DFT results

Measurements on Sc2Te3 (Fddd) find a volume of 29.41 Å³/atom (298 K, diffraction). According to r²SCAN, scandium sesquitelluride [R-3m, #166] has a volume of 31.1 Å³ per atom.
According to r2SCAN+rVV10, GaB2 [P6/mmm, #191] has a volume of 9.3 Å³ per atom.
According to r2SCAN+rVV10, Pb4CdTe5 [I4/m, #87] has a volume of 32.8 Å³ per atom.
According to r2SCAN+rVV10, Al2Te5 [C2/m, #12] has a volume of 33.5 Å³ per atom.
According to r²SCAN, KSc3S5 [Pnma, #62] has a volume of 23.1 Å³ per atom.
According to r²SCAN, AlPaBr6Cl2 [P1, #1] has a volume of 35.6 Å³ per atom.
According to PBEsol, NaNd2Co2Si2 [I4/mmm, #139] has a volume of 21.3 Å³ per atom.
According to r²SCAN, Zn3IO6 [R3, #146] has a volume of 11.9 Å³ per atom.
According to r²SCAN, MoNi12Zn3 [P4/mmm, #123] has a volume of 11.1 Å³ per atom.
At the r2SCAN+rVV10 level, MgHgZn2Te4 [I-42m, #121] shows a volume of 30.9 Å³ per atom.
At the HSE06 level, In2SnO5 [Pnma, #62] shows a volume of 12.5 Å³ per atom.
According to r²SCAN, TiB2O5 [P21/c, #14] has a volume of 7.9 Å³ per atom.
At the r²SCAN level, RhTaO4 [P2] shows a volume of 11.0 Å³ per atom.
At the r2SCAN+rVV10 level, Ni3Sb2Se [Cmcm] shows a volume of 16.4 Å³ per atom.
When SrPd5 (P6/mmm) is measured, the volume is 18.37 Å³/atom (diffraction). According to r²SCAN, SrPd5 [P6/mmm, #191] has a volume of 18.6 Å³ per atom.
At the r2SCAN+rVV10 level, K5TlBi4S10 [R-3m, #166] shows a volume of 26.4 Å³ per atom.
According to r²SCAN, Y3NiPd [R-3] has a volume of 23.6 Å³ per atom.
According to r2SCAN+U, K2BaV2(PO4)4 [C2/m, #12] has a volume of 13.9 Å³ per atom.
According to r²SCAN, ScGa3N4 [Pmn21, #31] has a volume of 12.1 Å³ per atom.
According to vdW-DF-cx, Cs2Sr2Te3 [R-3m, #166] has a volume of 42.9 Å³ per atom.
According to r²SCAN, Ti10Sn2C9 [P-3m1, #164] has a volume of 11.7 Å³ per atom.
According to r²SCAN, Ti4NbN5 [R-3m] has a volume of 9.7 Å³ per atom.
According to HSE06, Ra2MgH2O2 [I4/mmm, #139] has a volume of 17.8 Å³ per atom.
At the r2SCAN+rVV10 level, lithium bichromate [Pnma, #62] shows a volume of 17.3 Å³ per atom.